Calculated properties

Mo₃TiN₄ (P2/m); optB88-vdW; mean density of states in a window of roughly ±0.2 eV centred on EF: 0.436 states/eV per atom
MoP (P-6m2), +1.2% biaxial strain in the (0001) plane; GGA-PBEsol; mean density of states in a window of roughly ±0.2 eV centred on EF: 0.414 states/eV per atom; mean Fermi speed: 5.943 10⁵ m/s; total energy per atom referenced to zero strain: 4.849 meV per atom; mean in-plane stress (negative in compression): 4.615 GPa
MgMn (Pm-3m); GGA-PBEsol (remark: not the ground state; doubtful); mean density of states in a window of roughly ±0.2 eV centred on EF: 0.829 states/eV per atom; mean Fermi speed: 3.332 10⁵ m/s; spin polarisation near the Fermi level: -34.72 %
rock salt YS (Fm-3m); r2SCAN meta-GGA; mean density of states in a window of roughly ±0.2 eV centred on EF: 0.440 states/eV per atom; mean Fermi speed: 9.024 10⁵ m/s; G_Hill: 49.65 GPa; Young's modulus E in the Hill approximation: 127.8 GPa; single-crystal elastic constant C11: 245.8 GPa; single-crystal elastic constant C12: 27.45 GPa [experiment: shear modulus 48.9 GPa (from the elastic constants, on a single crystal), Young's modulus 125.5 GPa (single crystal, isotropic average of ultrasonic single-crystal elastic constants), C11 250 GPa, C12 20 GPa]
ZrTaC2 (R-3m), -1% uniaxial strain along [0001]; GGA-PBE; mean density of states in a window of roughly ±0.2 eV centred on EF: 0.275 states/eV per atom; mean Fermi speed: 7.379 10⁵ m/s
CuC₂N₂S₂ (P-1); r2SCAN+rVV10; mean density of states in a window of roughly ±0.2 eV centred on EF: 0.224 states/eV per atom
Ni3Cd3AlAs (Pmm2); GGA-PBE; mean density of states in a window of roughly ±0.2 eV centred on EF: 0.378 states/eV per atom
MoNb (Cmmm); GGA-PBEsol; mean density of states in a window of roughly ±0.2 eV centred on EF: 0.636 states/eV per atom; mean Fermi speed: 7.541 10⁵ m/s